Computed values

formula & space group & case & experiment & method & remark & result \\
\hline
TcAlGe & P4/nmm & temperature: 300 & - & r2SCAN & - & maximum directional lattice thermal conductivity at 300 K from the Boltzmann transport equation with r2SCAN 23.72 W/m·K; r2SCAN-BTE orientationally averaged lattice thermal conductivity at 300 K in the isotopically pure limit 21.38 W/m·K; four-phonon contribution to the total scattering rate of heat-carrying phonons at 300 K (BTE, r2SCAN) 6.0 %; phonon mean free path at which the normalized cumulative κ$_L$ reaches 0.5 (BTE with r2SCAN, T = 300 K) 26.3 nm; lattice thermal conductivity along the a axis at 300 K from the Boltzmann transport equation with r2SCAN 23.72 W/m·K; κ$_{ph}$(300 K) parallel to b from the Peierls–Boltzmann equation at the r²SCAN level 23.72 W/m·K \\
Ba4Ca2NdAgHf8O24 & Pm & - & - & r2SCAN & - & maximum directional lattice thermal conductivity at 300 K from the Boltzmann transport equation with r2SCAN 1.81 W/m·K \\
Ba$_3$V$_2$S$_8$ & I$\bar{4}$3d & temperature: 300 & - & r2SCAN & - & maximum directional lattice thermal conductivity at 300 K from the Boltzmann transport equation with r2SCAN 0.37 W/m·K; r2SCAN-BTE orientationally averaged lattice thermal conductivity at 300 K in the isotopically pure limit 0.38 W/m·K; four-phonon contribution to the total scattering rate of heat-carrying phonons at 300 K (BTE, r2SCAN) 15.0 %; phonon mean free path at which the normalized cumulative κ$_L$ reaches 0.5 (BTE with r2SCAN, T = 300 K) 6.8 nm; lattice thermal conductivity along the a axis at 300 K from the Boltzmann transport equation with r2SCAN 0.37 W/m·K; κ$_{ph}$(300 K) parallel to b from the Peierls–Boltzmann equation at the r²SCAN level 0.37 W/m·K \\
Zn2TeSe & I-42d & temperature: 300 & - & r2SCAN+rVV10 & - & maximum directional lattice thermal conductivity at 300 K from the Boltzmann transport equation with r2SCAN 11.66 W/m·K; r2SCAN-BTE orientationally averaged lattice thermal conductivity at 300 K in the isotopically pure limit 12.04 W/m·K; four-phonon contribution to the total scattering rate of heat-carrying phonons at 300 K (BTE, r2SCAN) 15.3 %; phonon mean free path at which the normalized cumulative κ$_L$ reaches 0.5 (BTE with r2SCAN, T = 300 K) 118.1 nm; lattice thermal conductivity along the a axis at 300 K from the Boltzmann transport equation with r2SCAN 11.66 W/m·K; κ$_{ph}$(300 K) parallel to b from the Peierls–Boltzmann equation at the r²SCAN level 11.66 W/m·K \\
spinel MgRh$_2$O$_4$ & - & temperature: 300 & - & r2SCAN & - & maximum directional lattice thermal conductivity at 300 K from the Boltzmann transport equation with r2SCAN 55.90 W/m·K; r2SCAN-BTE orientationally averaged lattice thermal conductivity at 300 K in the isotopically pure limit 56.20 W/m·K; four-phonon contribution to the total scattering rate of heat-carrying phonons at 300 K (BTE, r2SCAN) 2.7 %; phonon mean free path at which the normalized cumulative κ$_L$ reaches 0.5 (BTE with r2SCAN, T = 300 K) 205.5 nm; lattice thermal conductivity along the a axis at 300 K from the Boltzmann transport equation with r2SCAN 55.90 W/m·K; κ$_{ph}$(300 K) parallel to b from the Peierls–Boltzmann equation at the r²SCAN level 55.90 W/m·K \\
ordered Ga$_{0.25}$Al$_{0.75}$N & I$\bar{4}$2m & temperature: 300 & - & r2SCAN & - & maximum directional lattice thermal conductivity at 300 K from the Boltzmann transport equation with r2SCAN 109.47 W/m·K; r2SCAN-BTE orientationally averaged lattice thermal conductivity at 300 K in the isotopically pure limit 111.93 W/m·K; four-phonon contribution to the total scattering rate of heat-carrying phonons at 300 K (BTE, r2SCAN) 1.5 %; phonon mean free path at which the normalized cumulative κ$_L$ reaches 0.5 (BTE with r2SCAN, T = 300 K) 278.8 nm; lattice thermal conductivity along the a axis at 300 K from the Boltzmann transport equation with r2SCAN 109.47 W/m·K; κ$_{ph}$(300 K) parallel to b from the Peierls–Boltzmann equation at the r²SCAN level 109.47 W/m·K \\
ZrCuSiAs-type LaZnAsO & P4/nmm & temperature: 300 & - & r2SCAN & - & maximum directional lattice thermal conductivity at 300 K from the Boltzmann transport equation with r2SCAN 7.39 W/m·K; r2SCAN-BTE orientationally averaged lattice thermal conductivity at 300 K in the isotopically pure limit 6.00 W/m·K; four-phonon contribution to the total scattering rate of heat-carrying phonons at 300 K (BTE, r2SCAN) 6.6 %; phonon mean free path at which the normalized cumulative κ$_L$ reaches 0.5 (BTE with r2SCAN, T = 300 K) 20.0 nm; lattice thermal conductivity along the a axis at 300 K from the Boltzmann transport equation with r2SCAN 7.39 W/m·K; κ$_{ph}$(300 K) parallel to b from the Peierls–Boltzmann equation at the r²SCAN level 7.39 W/m·K \\
magnesium polonide & F$\bar{4}$3m & temperature: 300 & - & r2SCAN+rVV10 & - & maximum directional lattice thermal conductivity at 300 K from the Boltzmann transport equation with r2SCAN 8.19 W/m·K; r2SCAN-BTE orientationally averaged lattice thermal conductivity at 300 K in the isotopically pure limit 8.20 W/m·K; four-phonon contribution to the total scattering rate of heat-carrying phonons at 300 K (BTE, r2SCAN) 25.4 %; phonon mean free path at which the normalized cumulative κ$_L$ reaches 0.5 (BTE with r2SCAN, T = 300 K) 341.4 nm; lattice thermal conductivity along the a axis at 300 K from the Boltzmann transport equation with r2SCAN 8.19 W/m·K; κ$_{ph}$(300 K) parallel to b from the Peierls–Boltzmann equation at the r²SCAN level 8.19 W/m·K \\
LaMgIO$_6$ & P$\bar{3}$1c & temperature: 300 & - & r2SCAN & - & maximum directional lattice thermal conductivity at 300 K from the Boltzmann transport equation with r2SCAN 5.01 W/m·K; r2SCAN-BTE orientationally averaged lattice thermal conductivity at 300 K in the isotopically pure limit 4.95 W/m·K; four-phonon contribution to the total scattering rate of heat-carrying phonons at 300 K (BTE, r2SCAN) 3.9 %; phonon mean free path at which the normalized cumulative κ$_L$ reaches 0.5 (BTE with r2SCAN, T = 300 K) 22.8 nm; lattice thermal conductivity along the a axis at 300 K from the Boltzmann transport equation with r2SCAN 5.01 W/m·K; κ$_{ph}$(300 K) parallel to b from the Peierls–Boltzmann equation at the r²SCAN level 5.01 W/m·K \\
AsO2 & Pnma & - & - & r2SCAN+rVV10 & - & maximum directional lattice thermal conductivity at 300 K from the Boltzmann transport equation with r2SCAN 4.12 W/m·K \\
WO2 & P21 & temperature: 300 & - & r2SCAN & - & maximum directional lattice thermal conductivity at 300 K from the Boltzmann transport equation with r2SCAN 33.98 W/m·K; r2SCAN-BTE orientationally averaged lattice thermal conductivity at 300 K in the isotopically pure limit 29.19 W/m·K; four-phonon contribution to the total scattering rate of heat-carrying phonons at 300 K (BTE, r2SCAN) 1.4 %; phonon mean free path at which the normalized cumulative κ$_L$ reaches 0.5 (BTE with r2SCAN, T = 300 K) 145.4 nm; lattice thermal conductivity along the a axis at 300 K from the Boltzmann transport equation with r2SCAN 33.81 W/m·K; κ$_{ph}$(300 K) parallel to b from the Peierls–Boltzmann equation at the r²SCAN level 24.26 W/m·K \\
CsScBr4 & P-1 & - & - & r2SCAN & - & maximum directional lattice thermal conductivity at 300 K from the Boltzmann transport equation with r2SCAN 0.47 W/m·K \\
CuHg$_2$InTe$_4$ & I$\bar{4}$2m & temperature: 300 & - & r2SCAN & without scattering by electrons & maximum directional lattice thermal conductivity at 300 K from the Boltzmann transport equation with r2SCAN 1.63 W/m·K; r2SCAN-BTE orientationally averaged lattice thermal conductivity at 300 K in the isotopically pure limit 1.45 W/m·K; lattice thermal conductivity along the a axis at 300 K from the Boltzmann transport equation with r2SCAN 1.63 W/m·K; κ$_{ph}$(300 K) parallel to b from the Peierls–Boltzmann equation at the r²SCAN level 1.63 W/m·K; κ$_L$ along c at 300 K (r2SCAN-BTE) 1.09 W/m·K \\
MgBe$_2$S$_3$ & Imm2 & temperature: 300, grain: 20 & - & r2SCAN & - & maximum directional lattice thermal conductivity at 300 K from the Boltzmann transport equation with r2SCAN 39.85 W/m·K; r2SCAN-BTE orientationally averaged lattice thermal conductivity at 300 K in the isotopically pure limit 33.42 W/m·K; four-phonon contribution to the total scattering rate of heat-carrying phonons at 300 K (BTE, r2SCAN) 4.8 %; phonon mean free path at which the normalized cumulative κ$_L$ reaches 0.5 (BTE with r2SCAN, T = 300 K) 98.6 nm; lattice thermal conductivity along the a axis at 300 K from the Boltzmann transport equation with r2SCAN 39.85 W/m·K; κ$_{ph}$(300 K) parallel to b from the Peierls–Boltzmann equation at the r²SCAN level 27.09 W/m·K \\
MgZnSe2 & R3m & temperature: 300 & - & r2SCAN+rVV10 & - & maximum directional lattice thermal conductivity at 300 K from the Boltzmann transport equation with r2SCAN 13.05 W/m·K; r2SCAN-BTE orientationally averaged lattice thermal conductivity at 300 K in the isotopically pure limit 12.84 W/m·K; four-phonon contribution to the total scattering rate of heat-carrying phonons at 300 K (BTE, r2SCAN) 17.1 %; phonon mean free path at which the normalized cumulative κ$_L$ reaches 0.5 (BTE with r2SCAN, T = 300 K) 59.3 nm; lattice thermal conductivity along the a axis at 300 K from the Boltzmann transport equation with r2SCAN 13.05 W/m·K; κ$_{ph}$(300 K) parallel to b from the Peierls–Boltzmann equation at the r²SCAN level 13.05 W/m·K \\
BaLaGa$_3$O$_7$ & Cmm2 & - & - & r2SCAN & - & maximum directional lattice thermal conductivity at 300 K from the Boltzmann transport equation with r2SCAN 1.97 W/m·K \\
TmCuMgS3 & R3m & temperature: 300 & - & r2SCAN+rVV10 & - & maximum directional lattice thermal conductivity at 300 K from the Boltzmann transport equation with r2SCAN 5.49 W/m·K; r2SCAN-BTE orientationally averaged lattice thermal conductivity at 300 K in the isotopically pure limit 4.89 W/m·K; four-phonon contribution to the total scattering rate of heat-carrying phonons at 300 K (BTE, r2SCAN) 24.8 %; phonon mean free path at which the normalized cumulative κ$_L$ reaches 0.5 (BTE with r2SCAN, T = 300 K) 41.4 nm; lattice thermal conductivity along the a axis at 300 K from the Boltzmann transport equation with r2SCAN 5.49 W/m·K; κ$_{ph}$(300 K) parallel to b from the Peierls–Boltzmann equation at the r²SCAN level 5.49 W/m·K \\
CrBO3 & R-3c & temperature: 300 & - & r2SCAN & without scattering by spins & maximum directional lattice thermal conductivity at 300 K from the Boltzmann transport equation with r2SCAN 50.73 W/m·K; r2SCAN-BTE orientationally averaged lattice thermal conductivity at 300 K in the isotopically pure limit 50.08 W/m·K; lattice thermal conductivity along the a axis at 300 K from the Boltzmann transport equation with r2SCAN 50.73 W/m·K; κ$_{ph}$(300 K) parallel to b from the Peierls–Boltzmann equation at the r²SCAN level 50.73 W/m·K; κ$_L$ along c at 300 K (r2SCAN-BTE) 45.48 W/m·K \\
GeSi$_8$As$_7$ & P2/m & temperature: 300 & - & r2SCAN & - & maximum directional lattice thermal conductivity at 300 K from the Boltzmann transport equation with r2SCAN 49.24 W/m·K; r2SCAN-BTE orientationally averaged lattice thermal conductivity at 300 K in the isotopically pure limit 24.16 W/m·K; four-phonon contribution to the total scattering rate of heat-carrying phonons at 300 K (BTE, r2SCAN) 6.1 %; phonon mean free path at which the normalized cumulative κ$_L$ reaches 0.5 (BTE with r2SCAN, T = 300 K) 228.3 nm; lattice thermal conductivity along the a axis at 300 K from the Boltzmann transport equation with r2SCAN 18.34 W/m·K; κ$_{ph}$(300 K) parallel to b from the Peierls–Boltzmann equation at the r²SCAN level 49.24 W/m·K \\
CdIn$_2$SnP$_4$ & P$\bar{4}$2m & temperature: 300 & - & r2SCAN+rVV10 & - & maximum directional lattice thermal conductivity at 300 K from the Boltzmann transport equation with r2SCAN 26.98 W/m·K; r2SCAN-BTE orientationally averaged lattice thermal conductivity at 300 K in the isotopically pure limit 27.11 W/m·K; four-phonon contribution to the total scattering rate of heat-carrying phonons at 300 K (BTE, r2SCAN) 24.8 %; phonon mean free path at which the normalized cumulative κ$_L$ reaches 0.5 (BTE with r2SCAN, T = 300 K) 315.5 nm; lattice thermal conductivity along the a axis at 300 K from the Boltzmann transport equation with r2SCAN 25.18 W/m·K; κ$_{ph}$(300 K) parallel to b from the Peierls–Boltzmann equation at the r²SCAN level 25.18 W/m·K \\
AlNbO4 & I41md & temperature: 300 & AlNbO4 (C2/m): thermal conductivity = 2 W/(m K) (polycrystal, 90.6% dense, 298 K, laser flash with DSC heat capacity) & r2SCAN & - & maximum directional lattice thermal conductivity at 300 K from the Boltzmann transport equation with r2SCAN 6.93 W/m·K; r2SCAN-BTE orientationally averaged lattice thermal conductivity at 300 K in the isotopically pure limit 6.38 W/m·K; four-phonon contribution to the total scattering rate of heat-carrying phonons at 300 K (BTE, r2SCAN) 12.7 %; phonon mean free path at which the normalized cumulative κ$_L$ reaches 0.5 (BTE with r2SCAN, T = 300 K) 10.8 nm; lattice thermal conductivity along the a axis at 300 K from the Boltzmann transport equation with r2SCAN 6.93 W/m·K; κ$_{ph}$(300 K) parallel to b from the Peierls–Boltzmann equation at the r²SCAN level 6.93 W/m·K \\
chalcopyrite BeSiN2 & I-42d & temperature: 300 & - & r2SCAN & - & maximum directional lattice thermal conductivity at 300 K from the Boltzmann transport equation with r2SCAN 204.44 W/m·K; r2SCAN-BTE orientationally averaged lattice thermal conductivity at 300 K in the isotopically pure limit 187.06 W/m·K; four-phonon contribution to the total scattering rate of heat-carrying phonons at 300 K (BTE, r2SCAN) 2.2 %; phonon mean free path at which the normalized cumulative κ$_L$ reaches 0.5 (BTE with r2SCAN, T = 300 K) 178.7 nm; lattice thermal conductivity along the a axis at 300 K from the Boltzmann transport equation with r2SCAN 166.30 W/m·K; κ$_{ph}$(300 K) parallel to b from the Peierls–Boltzmann equation at the r²SCAN level 166.30 W/m·K \\
delafossite AuAlO$_2$ & R$\bar{3}$m & temperature: 300 & - & r2SCAN & - & maximum directional lattice thermal conductivity at 300 K from the Boltzmann transport equation with r2SCAN 40.30 W/m·K; r2SCAN-BTE orientationally averaged lattice thermal conductivity at 300 K in the isotopically pure limit 38.42 W/m·K; four-phonon contribution to the total scattering rate of heat-carrying phonons at 300 K (BTE, r2SCAN) 12.5 %; phonon mean free path at which the normalized cumulative κ$_L$ reaches 0.5 (BTE with r2SCAN, T = 300 K) 47.3 nm; lattice thermal conductivity along the a axis at 300 K from the Boltzmann transport equation with r2SCAN 40.30 W/m·K; κ$_{ph}$(300 K) parallel to b from the Peierls–Boltzmann equation at the r²SCAN level 40.30 W/m·K \\
PtSn2O6 & P42/mnm & temperature: 300 & - & r2SCAN & - & maximum directional lattice thermal conductivity at 300 K from the Boltzmann transport equation with r2SCAN 46.34 W/m·K; r2SCAN-BTE orientationally averaged lattice thermal conductivity at 300 K in the isotopically pure limit 36.73 W/m·K; four-phonon contribution to the total scattering rate of heat-carrying phonons at 300 K (BTE, r2SCAN) 5.8 %; phonon mean free path at which the normalized cumulative κ$_L$ reaches 0.5 (BTE with r2SCAN, T = 300 K) 102.4 nm; lattice thermal conductivity along the a axis at 300 K from the Boltzmann transport equation with r2SCAN 29.78 W/m·K; κ$_{ph}$(300 K) parallel to b from the Peierls–Boltzmann equation at the r²SCAN level 29.78 W/m·K \\
kesterite Cu2ZnGeS4 & I-4 & - & - & r2SCAN & - & maximum directional lattice thermal conductivity at 300 K from the Boltzmann transport equation with r2SCAN 8.29 W/m·K \\
Li$_4$Cu$_2$TaVS$_8$ & P$\bar{4}$m2 & temperature: 300 & - & r2SCAN & - & maximum directional lattice thermal conductivity at 300 K from the Boltzmann transport equation with r2SCAN 7.87 W/m·K; r2SCAN-BTE orientationally averaged lattice thermal conductivity at 300 K in the isotopically pure limit 4.27 W/m·K; four-phonon contribution to the total scattering rate of heat-carrying phonons at 300 K (BTE, r2SCAN) 20.2 %; phonon mean free path at which the normalized cumulative κ$_L$ reaches 0.5 (BTE with r2SCAN, T = 300 K) 45.4 nm; lattice thermal conductivity along the a axis at 300 K from the Boltzmann transport equation with r2SCAN 2.42 W/m·K; κ$_{ph}$(300 K) parallel to b from the Peierls–Boltzmann equation at the r²SCAN level 2.42 W/m·K \\
M'-YTaO4 & P2/c & - & - & r2SCAN & - & maximum directional lattice thermal conductivity at 300 K from the Boltzmann transport equation with r2SCAN 7.90 W/m·K \\
Sr$_3$Ge$_2$O$_7$ & I4/mmm & temperature: 300 & - & r2SCAN & - & maximum directional lattice thermal conductivity at 300 K from the Boltzmann transport equation with r2SCAN 9.07 W/m·K; r2SCAN-BTE orientationally averaged lattice thermal conductivity at 300 K in the isotopically pure limit 7.80 W/m·K; four-phonon contribution to the total scattering rate of heat-carrying phonons at 300 K (BTE, r2SCAN) 6.0 %; phonon mean free path at which the normalized cumulative κ$_L$ reaches 0.5 (BTE with r2SCAN, T = 300 K) 32.1 nm; lattice thermal conductivity along the a axis at 300 K from the Boltzmann transport equation with r2SCAN 9.07 W/m·K; κ$_{ph}$(300 K) parallel to b from the Peierls–Boltzmann equation at the r²SCAN level 9.07 W/m·K \\
MoSCl & F$\bar{4}$3m & temperature: 300 & - & r2SCAN+rVV10 & - & maximum directional lattice thermal conductivity at 300 K from the Boltzmann transport equation with r2SCAN 7.98 W/m·K; r2SCAN-BTE orientationally averaged lattice thermal conductivity at 300 K in the isotopically pure limit 8.29 W/m·K; four-phonon contribution to the total scattering rate of heat-carrying phonons at 300 K (BTE, r2SCAN) 2.2 %; phonon mean free path at which the normalized cumulative κ$_L$ reaches 0.5 (BTE with r2SCAN, T = 300 K) 71.6 nm; lattice thermal conductivity along the a axis at 300 K from the Boltzmann transport equation with r2SCAN 7.98 W/m·K; κ$_{ph}$(300 K) parallel to b from the Peierls–Boltzmann equation at the r²SCAN level 7.98 W/m·K \\
barium tungstate-II & - & temperature: 300 & BaWO4 (I41/a): thermal conductivity = 2.324 W/(m K) (single crystal, in the basal plane, 323.15 K, laser flash diffusivity with measured specific heat and density) & r2SCAN & - & maximum directional lattice thermal conductivity at 300 K from the Boltzmann transport equation with r2SCAN 1.45 W/m·K; r2SCAN-BTE orientationally averaged lattice thermal conductivity at 300 K in the isotopically pure limit 1.13 W/m·K; four-phonon contribution to the total scattering rate of heat-carrying phonons at 300 K (BTE, r2SCAN) 12.8 %; phonon mean free path at which the normalized cumulative κ$_L$ reaches 0.5 (BTE with r2SCAN, T = 300 K) 7.6 nm; lattice thermal conductivity along the a axis at 300 K from the Boltzmann transport equation with r2SCAN 0.71 W/m·K; κ$_{ph}$(300 K) parallel to b from the Peierls–Boltzmann equation at the r²SCAN level 1.45 W/m·K \\
BePd$_2$S$_3$ & I$\bar{4}$m2 & temperature: 300 & - & r2SCAN & - & maximum directional lattice thermal conductivity at 300 K from the Boltzmann transport equation with r2SCAN 49.83 W/m·K; r2SCAN-BTE orientationally averaged lattice thermal conductivity at 300 K in the isotopically pure limit 43.71 W/m·K; four-phonon contribution to the total scattering rate of heat-carrying phonons at 300 K (BTE, r2SCAN) 8.0 %; phonon mean free path at which the normalized cumulative κ$_L$ reaches 0.5 (BTE with r2SCAN, T = 300 K) 159.7 nm; lattice thermal conductivity along the a axis at 300 K from the Boltzmann transport equation with r2SCAN 49.83 W/m·K; κ$_{ph}$(300 K) parallel to b from the Peierls–Boltzmann equation at the r²SCAN level 49.83 W/m·K \\
Mg3CdSb8 & C222 & temperature: 300 & - & r2SCAN+rVV10 & - & maximum directional lattice thermal conductivity at 300 K from the Boltzmann transport equation with r2SCAN 2.80 W/m·K; r2SCAN-BTE orientationally averaged lattice thermal conductivity at 300 K in the isotopically pure limit 2.20 W/m·K; phonon mean free path at which the normalized cumulative κ$_L$ reaches 0.5 (BTE with r2SCAN, T = 300 K) 54.9 nm; lattice thermal conductivity along the a axis at 300 K from the Boltzmann transport equation with r2SCAN 1.88 W/m·K; κ$_{ph}$(300 K) parallel to b from the Peierls–Boltzmann equation at the r²SCAN level 2.80 W/m·K; κ$_L$ along c at 300 K (r2SCAN-BTE) 1.87 W/m·K \\